Co2Ni2PtSi3 [Pm] was studied in PBE, where its formation energy per atom equals -0.31 eV per atom.
Within SevenNet-l3i5+D3(BJ) (machine-learned potential), ZnTlInO4 [R3m] is found to have a K_0 of 129 GPa.
Within PBE, MgCr4S8 [R3m] (+4.5% uniaxial strain along [11-20]) is found to have a ⟨ε_⊥⟩ of -1.277 %.
ordered CdSe0.75Te0.25 [Cm] was studied in HSE06@PBE, where its calculated band gap equals 1.05 eV.
Within PBEsol, Au4Ag [C2/m] (+0.5% uniaxial strain along [010]) is found to have a maximum first-shell Au–neighbour separation r_max of 2.901 angstrom and a ⟨ε_⊥⟩ of -0.212 %.
HfTiN2 [P-3m1] was studied in PET-OMat-S (machine-learned potential), where its formation energy per atom equals -1.48 eV per atom.
Within MACE-MPA-0 (machine-learned potential), TiHfCN [Pm] (+0.8% uniaxial strain along [001]) is found to have a volume of 11.1 Å^3/atom.
SmFe6Ge6 [Cmcm] was studied in PBE, where its formation energy per atom equals -0.26 eV per atom.
nordenskiöldine (CaB2SnO6) was studied in PBE, where its volume equals 11.4 Å^3/atom. As measured, it has a volume of 10.96 Å³/atom (diffraction).
TaNiGa2 [I4/mmm] (on the lattice of TaNiAl2) was studied in PBEsol, where its average nearest-neighbor distance equals 2.722 angstrom and its avg. NN distance at the Ga site (12 neighbors) equals 2.735 angstrom.
ordered Sn0.5Si0.5C [P3m1] (P3m1 order with 38% unlike pairs) was studied in r2SCAN (remark: doubtful: it includes the strain energy of another functional's geometry), where its E − E(P63mc ordering) equals 9.103 meV atom⁻¹.
Within PET-OMat-S (machine-learned potential), Ru3Co6Cu5 [P3m1] is found to have a Voigt–Reuss–Hill shear modulus of 81.82 GPa, a Hill-averaged Young's modulus of 212.7 GPa, a single-crystal elastic constant C11 of 311.3 GPa, a single-crystal elastic constant C12 of 133.6 GPa, a single-crystal elastic constant C13 of 100.6 GPa and a single-crystal elastic constant C33 of 305.5 GPa.
Within PBEsol, Cs2HfI6 [Fm-3m] (+1% biaxial strain in the (110) plane) (remark: without LO-TO splitting) is found to have a highest optical phonon frequency at Γ of 152 1/cm.
Within LAK, W2CrO9 [P4/mmm] (on the lattice of W2MoO9) is found to have a net magnetic moment μ of 0.01 μB/atom.
Within PBE, In2GaNAs2 [Imm2] (+0.8% biaxial strain in the (010) plane) is found to have an electronic density of states near the Fermi level (within about 0.2 eV) of 0.105 states/eV per atom, a strain energy per atom of 0.987 meV atom⁻¹ and a direction-averaged in-plane stress σ_ip (positive for tension) of 0.935 GPa.
Ti4AlN5 [R-3m] was studied in SevenNet-l3i5 (machine-learned potential) (remark: without LO-TO splitting), where its highest optical phonon frequency at Γ equals 657 1/cm.
Zr2TaC [P6_3/mmc] was studied in SevenNet-0 (machine-learned potential), where its volume equals 17.1 Å^3/atom.
LiCuMn4S8 [F-43m] (on the lattice of LiCuTi4S8) was studied in PBEsol, where its calculated band gap equals 0.00 eV.
MnBi (manganese bismuth) [P6_3/mmc] was studied in revTPSS, where its net magnetic moment μ equals 1.68 μB/atom. Experiment gives it a net moment of 2.05 μB/atom (at 5 K, by magnetometry, on a single crystal).
Within PET-OMat-S (machine-learned potential), SrMg2CdH8 [P-3m1] is found to have a wavenumber of the lowest-lying optical phonon at the Brillouin zone centre (negative if imaginary) of -558.4 1/cm.
Sc3AlN4 [Pmmm] (+1.5% biaxial strain in the (100) plane, other dimensions held) was studied in MACE-MPA-0 (machine-learned potential) (remark: without LO-TO splitting), where its highest optical phonon frequency at Γ equals 626 1/cm.
ordered PtS0.5Se1.5 [Cm] was studied in r2SCAN (remark: doubtful: it includes the strain energy of another functional's geometry), where its formation energy per atom equals -0.43 eV per atom.
WHf2SiO8 [Pm] (at 3 GPa) was studied in PET-OMAD-S (machine-learned potential), where its volume equals 10.8 Å^3/atom.
Within LDA, PbSe (lead selenide) [Cmcm] (at 1 GPa) (remark: doubtful: the k-points may have missed a band edge, or a crossing of bands) is found to have a calculated minimum direct band gap of 0.592 eV. In the lab, PbSe (rocksalt, Fm-3m) at ambient pressure shows a smallest direct gap of 0.29 eV (300 K, direct).